Calculated properties

rhombohedral Ba3TiMoO8 in R3m, No. 160 by DFT (PBE) => atomic volume 18 A^3/atom
monoclinic ZnHfO2F2 in Cm, No. 8 by SevenNet-0 (machine-learned potential) => atomic volume 12 A^3/atom
orthorhombic NbV3O8 in C222, No. 21 by MACE-MPA-0 (machine-learned potential) => atomic volume 12 A^3/atom
hexagonal Nb2GaC in P63/mmc, No. 194 by DFT-LDA => atomic volume 14 A^3/atom
Ge6SnSi in Pm by DFT (r2SCAN) => atomic volume 24 A^3/atom
monoclinic ScInSi2O7 in C2, No. 5 by MACE-MPA-0 (machine-learned potential) => atomic volume 12 A^3/atom
orthorhombic MnFe2 in Fmmm, No. 69 by PET-OMat-S (machine-learned potential) => atomic volume 11 A^3/atom
Hf2Pd in I4/mmm by DFT (PBEsol) => atomic volume 19 A^3/atom [expt.: volume = 19.48 Å³/atom (diffraction)]